| Compound | Symmetry | System | experiment | Theory | Result |
|---|---|---|---|---|---|
| tetragonal CrRh2Sn | I4/mmm | - | - | PBEsol | magnetic moment 0.0 μB per atom |
| cubic Sc2RuPd | Fm-3m | on the lattice of Sc2RuNi | - | vdW-DF2 | density of states within about 0.2 eV of the Fermi level 0.390 states/eV per atom; mean Fermi velocity 4.809 10⁵ m/s |
| Heusler UNi2In | - | +1.2% biaxial strain in the (001) plane | - | HISS | density of states within about 0.2 eV of the Fermi level 0.723 states/eV per atom; mean Fermi velocity 3.799 10⁵ m/s; energy relative to the unstrained cell 3.126 meV/atom; mean in-plane stress, positive in tension 2.477 GPa |
| tetragonal Au5NiAs | P4/mmm | - | - | LDA (VWN) | density of states within about 0.2 eV of the Fermi level 0.582 states/eV per atom |
| trigonal RbCoCrF6 | P312 | - | - | PBEsol | shear modulus (Hill average) 12.16 GPa; Young's modulus (Hill average) 33.03 GPa; elastic constant C11 71.51 GPa; elastic constant C12 38.65 GPa; elastic constant C13 24.83 GPa; elastic constant C33 44.76 GPa |
| SbSeCl | C2 | - | - | PET-OMAD-S+D3(BJ) (machine-learned potential) | volume 26 Å³ per atom |
| anti-CdI2-type dititanium monoxide | - | - | - | LDA+U | theoretical band gap 0.0 eV |
| hexagonal tungsten(IV) sulfide | P-6m2 | at 2 GPa | WS2 (R3m) at ambient pressure: volume 17.74 Å³/atom (diffraction) | r2SCAN+D3(BJ) | volume 18 Å³ per atom |